DFT results

With r²SCAN, we obtain for Pb substituting for Al in Sr6Zn5Al (space group P2/m) (1 in 4) a unit-cell parameter a of 5.494 Å, a b lattice parameter of 7.890 Å, a lattice constant c of 8.696 Å, an avg. dopant–NN distance (14 neighbors) of 3.638 Å and a change in cell volume per atom of 0.609 %. With r²SCAN, we obtain for Zr2PdAl3 (space group P63/mmc) a unit-cell parameter a of 5.355 Å, a lattice constant c of 8.350 Å, a mass per unit volume of 5.923 g/cm^3, a mean NN distance of 2.750 Å and a closest atom–atom distance of 2.613 Å. Calculations on SrCa2Au3 (space group P4/mmm) with r²SCAN yield a unit-cell parameter a of 3.673 Å, a lattice constant c of 10.98 Å, a mass per unit volume of 8.503 g/cm^3, a mean NN distance of 3.139 Å and a closest atom–atom distance of 3.098 Å. With GGA-PBEsol, we obtain for HgMg2CdTe4 (space group Cm) a unit-cell parameter a of 7.939 Å, a b lattice parameter of 4.593 Å, a lattice constant c of 15.11 Å, a mass per unit volume of 5.341 g/cm^3, a mean NN distance of 2.796 Å and a mean separation ⟨d⟩ between cadmium and its 4 closest neighbors of 2.815 Å. Calculations on GeBi4STe6 (space group P-3m1) with r2SCAN+rVV10 yield a unit-cell parameter a of 4.303 Å and a lattice constant c of 24.08 Å. Calculations on K_Ba in BaAl4 (space group I4/mmm) (20% K substitution) with r²SCAN yield a unit-cell parameter a of 4.526 Å, a lattice constant c of 11.43 Å, an avg. dopant–NN distance (16 neighbors) of 3.554 Å and a change in cell volume per atom of -0.593 %. Calculations on Zn_Pt (next to 8 Pt and 4 Rh) in Rh3Pt5 (space group I4/mmm) (5% Zn substitution) with r²SCAN yield a unit-cell parameter a of 5.495 Å, a lattice constant c of 7.755 Å, an avg. dopant–NN distance (12 neighbors) of 2.716 Å and a change in cell volume per atom of -0.451 %. With r²SCAN, we obtain for Si7CGe6 (space group R3) a unit-cell parameter a of 10.02 Å and a lattice constant c of 9.298 Å. Calculations on Zr_Nb in TiTaNbMo6 (space group Fmm2) (site fraction 1/4) with r²SCAN yield a unit-cell parameter a of 4.596 Å, a b lattice parameter of 13.34 Å, a lattice constant c of 9.525 Å, an avg. dopant–NN distance (8 neighbors) of 2.805 Å and a change in cell volume per atom of 0.606 %. With r²SCAN, we obtain for Li substituting for Al in A15 Nb3Al (space group Pm-3n) (12.5% Li) a unit-cell parameter a of 5.182 Å, an avg. dopant–NN distance (12 neighbors) of 2.922 Å and a change in cell volume per atom of -0.153 %. With r²SCAN, we obtain for O substituting for N (3-fold site) in NaHf2N3 (space group P-3m1) (8.33% O) a unit-cell parameter a of 3.230 Å, a lattice constant c of 8.292 Å, an avg. dopant–NN distance (3 neighbors) of 2.182 Å and a change in cell volume per atom of -0.789 %. With r²SCAN, we obtain for Nb5Mo3 (space group P4/mmm) a unit-cell parameter a of 3.232 Å and a lattice constant c of 13.02 Å. With r²SCAN, we obtain for Ag substituting for Au in YPtAuIn (space group F-43m) (1 in 8) a unit-cell parameter a of 6.861 Å, an avg. dopant–NN distance (8 neighbors) of 2.991 Å and a change in cell volume per atom of 0.030 %. Calculations on Hf2S (space group P63/mmc) with r²SCAN yield a unit-cell parameter a of 3.382 Å and a lattice constant c of 11.74 Å. In experiments on it, a = 3.37, c = 11.79 Å (X-ray diffraction). With HSE06, we obtain for Al4GeSiO10 (space group Amm2) a unit-cell parameter a of 9.250 Å, a b lattice parameter of 3.551 Å and a lattice constant c of 9.245 Å. Calculations on Si_Ge (next to 3 Pd) in La2PdCuGe2 (space group P-6m2) (5.56% Si substitution) with r²SCAN yield a unit-cell parameter a of 4.308 Å, a lattice constant c of 8.457 Å, an avg. dopant–NN distance (3 neighbors) of 2.414 Å and a change in cell volume per atom of -0.140 %.